Calculated properties

Q: What does r2SCAN meta-GGA give for Al8Sb7As in #42?
A: The average volume per atom is 28.6 A^3/atom.

Q: What does MACE-MPA-0+D3(BJ) (machine-learned potential) give for TiBr2I2 in #65 (remark: doubtful: it relaxed to a cell whose proportions differ from the given one's by over 8%)?
A: The average volume per atom is 32.1 A^3/atom.

Task: estimate the DFT (PBEsol) result for Sr2HfNiO6 in P4/mmm (-2.25% biaxial strain in the (110) plane).
Answer: spin polarization near the Fermi level -12.14 %, maximum site-projected spin moment 0.067 μB, energy difference ΔE with respect to the unstrained lattice 13.28 meV/atom and average in-plane stress (tensile positive) -7.790 GPa

Task: estimate the r2SCAN+SOC result for Pt5Cu3 in P4/mmm.
Answer: average volume per atom 13.9 A^3/atom

Q: What does MEAM (force field) give for W4Ni in #87 ((001) plane strained biaxially by -3%, remaining dimensions unchanged) (remark: doubtful: it relaxed to a cell whose proportions differ from the given one's by over 8%)?
A: The energy difference ΔE with respect to the unstrained lattice is 60.78 meV/atom and the average in-plane stress (tensile positive) is -23.71 GPa.

Q: What does PET-MAD-S 1.6 (machine-learned potential) give for rock-salt TaC in Fm-3m?
A: The G_Hill is 140.9 GPa, the Young's modulus (Voigt–Reuss–Hill average) is 357.1 GPa, the c11 is 619.8 GPa, the c12 is 73.62 GPa, the c44 is 87.42 GPa and the isotropic Poisson ratio (VRH) is 0.267.
Experiment gives it a shear modulus of 220 GPa (B1, 300 K), a Young's modulus of 560 GPa, a C11 of 595 GPa (B1, single crystal, ultrasonics), a C12 of 150 GPa (B1, single crystal, neutron data), a C44 of 153 GPa (B1, single crystal, ultrasonics) and a Poisson's ratio of 0.24 (298 K).

Task: estimate the r2SCAN meta-GGA result for MnP-type nickel germanide (-1% biaxial strain parallel to (001)).
Answer: lattice constant a 5.272 Å, b 3.399 Å, length of lattice vector c 5.867 Å, density ρ 8.296 g/cm3, average nearest-neighbour interatomic distance 2.319 Å and d_min(Ni–first shell) 2.319 Å
Measurements on NiGe (Pnma) find a = 5.4, b = 3.45, c = 5.85 Å (powder, X-ray diffraction, on the paper's own axes).

Q: What does HSE06+D3 give for C18H12N4 in #2 (at a pressure of 0.5 GPa)?
A: The theoretical Eg^dir is 2.278 eV.

Q: What does DFT (PBEsol) give for Co5Pd4Ni in #156 (-1% strain applied along the [1-100] axis)?
A: The maximum site-projected spin moment is 1.908 μB and the uniaxial normal stress (compression negative) is -2.669 GPa.

Task: estimate the PET-OMat-S (machine-learned potential) result for YHfFe2CGe2 in Cm (remark: without LO-TO splitting).
Answer: highest optical phonon frequency at Γ 915 cm⁻¹

Task: estimate the MS1 result for LiKPb2Cl6 in #146.
Answer: theoretical Eg^dir 3.873 eV

Task: estimate the HLE17 result for Ta5Mn4Co in #123.
Answer: magnetic moment per atom 0.56 μB per atom

Q: What does rev-vdW-DF2 give for CaSnZn2O4 in Imm2?
A: The density ρ is 4.583 g/cm3, the average nearest-neighbour interatomic distance is 2.072 Å, the lattice constant a is 5.690 Å, the b is 5.699 Å, the length of lattice vector c is 7.900 Å and the average Ca-site bond length (4 nearest neighbors) is 2.289 Å.

Task: estimate the DFT (PBEsol) result for USnS in #129.
Answer: c13 22.40 GPa, c33 175.8 GPa, c44 52.77 GPa, maximum site-projected spin moment 1.861 μB, isotropic Poisson ratio (VRH) 0.242 and longitudinal wave velocity of the polycrystalline aggregate 4.094 km/s

Q: What does r2SCAN meta-GGA give for Bi6In2N in #225?
A: The minimum optical phonon frequency ω_min at the Γ point (imaginary modes negative) is -182.7 cm⁻¹.

Q: What does r2SCAN meta-GGA give for La4Ni6Pt2SiGe7 in I-42m?
A: The bulk modulus K is 126 GPa.